First-principles data

Within GGA-PBEsol, AlY$_{2}$ScO$_{6}$ (space group P-6m2, No. 187) is found to have a calculated band gap of 3.1 eV.
Al$_{2}$GaBN$_{4}$ (space group Aem2, No. 39) was studied in DFT-LDA, where its calculated band gap equals 3.0 eV.
When bulk MgCl2 (R-3m) is measured, the band gap is 9.2 eV. Within HSE06 hybrid DFT, a 2D slab of α-MgCl$_{2}$ (3-layer-thick film) is found to have a calculated band gap of 7.3 eV.
In the lab, BiSbSe2Te (alloy, R-3m) shows a band gap of 0.26 eV (5 K, onset of infrared transmittance). BiSbSe$_{2}$Te (space group R3m, No. 160) was studied in HSE06 hybrid DFT, where its calculated band gap equals 0.7 eV.
Within HSE06@PBE, AlGaI6O18 (space group P3) is found to have a calculated band gap of 4.9 eV.
Within r2SCAN meta-GGA, TiZrSrBaO$_{6}$ (space group F-43m, No. 216) is found to have a calculated band gap of 2.9 eV.
A (010)-oriented surface of Mo$_{2}$WSi$_{6}$ (space group Immm, No. 71) (d$_{slab}$ = 7.8 Å) was studied in RPBE, where its calculated band gap equals 0.0 eV.
When Hf0.5Ti0.5O2 (orthorhombic, Pbcn) is measured, the optical gap is 3.42 eV (film, annealed, indirect allowed transition, XPS Hf:Ti 0.38:0.62, optical absorption). ordered Hf$_{0.5}$Ti$_{0.5}$O$_{2}$ (space group Pc, No. 7) was studied in HSEsol, where its calculated band gap equals 4.4 eV.
A (11-20)-oriented surface of InCuO$_{2}$ (space group P3m1, No. 156) (d$_{slab}$ = 5.2 Å) was studied in r2SCAN meta-GGA (remark: doubtful: the gap is so narrow that the bands may be crossed or inverted), where its calculated band gap equals 0.0 eV.
As measured, bulk Y2O3 (cubic, Ia-3) has a band gap of 5.6 eV. A (11-20)-oriented surface of A-type Y$_{2}$O$_{3}$ (space group P-3m1, No. 164) (d$_{slab}$ = 5.5 Å) was studied in GGA-PBE, where its calculated band gap equals 2.1 eV.
Within revPBE, ordered Sn$_{0.25}$Si$_{0.25}$Ge$_{0.5}$ (space group P-4m2, No. 115) is found to have a calculated band gap of 0.0 eV.
GaB$_{3}$As$_{4}$ (space group P-43m, No. 215) was studied in HSE06@PBE, where its calculated band gap equals 1.1 eV.
Experimentally, Cd0.5Zn0.5Se (alloy, F-43m) has a band gap of 2.1 eV (experimental value quoted from Adachi's 2009 compilation). ordered Cd$_{0.5}$Zn$_{0.5}$Se (space group P-4m2, No. 115) was studied in HSE06@PBE, where its calculated band gap equals 1.7 eV.
Experiment gives Al0.5In0.5N (alloy, wurtzite, P63mc) an optical gap of 2.56 eV (film, sputtered on sapphire, degenerate n-type 10^20-10^21 cm-3, Burstein-Moss shifted). ordered Al$_{0.5}$In$_{0.5}$N (space group P-4m2, No. 115) was studied in GGA-PBE, where its calculated band gap equals 1.0 eV.
Within DFT-LDA, Pb3S2Se (space group P-3m1) is found to have a calculated band gap of 0.0 eV.
Experiment gives bulk NiSi (Pnma) a band gap of 0 eV (metallic, no gap). Within revPBE, the (001) surface of MnP-type NiSi (space group Pnma) (11.0 Å film) is found to have a calculated band gap of 0.0 eV.